First-principles data

Calculations on Zn3In2 (R-3m, No. 166) with PBEsol yield a volume of 20 Å³/atom. Calculations on ordered ZnTe0.5S0.5 (P-4m2, No. 115) with LDA yield a volume of 23 Å³/atom. Experimentally, Ir (Fm-3m) has a volume of 14.15 Å³/atom (diffraction). Calculations on fcc iridium with LDA yield a volume of 14 Å³/atom. With r2SCAN, we obtain for potassium tetrabromoplatinate (P4/mmm, No. 123) a volume of 34 Å³/atom.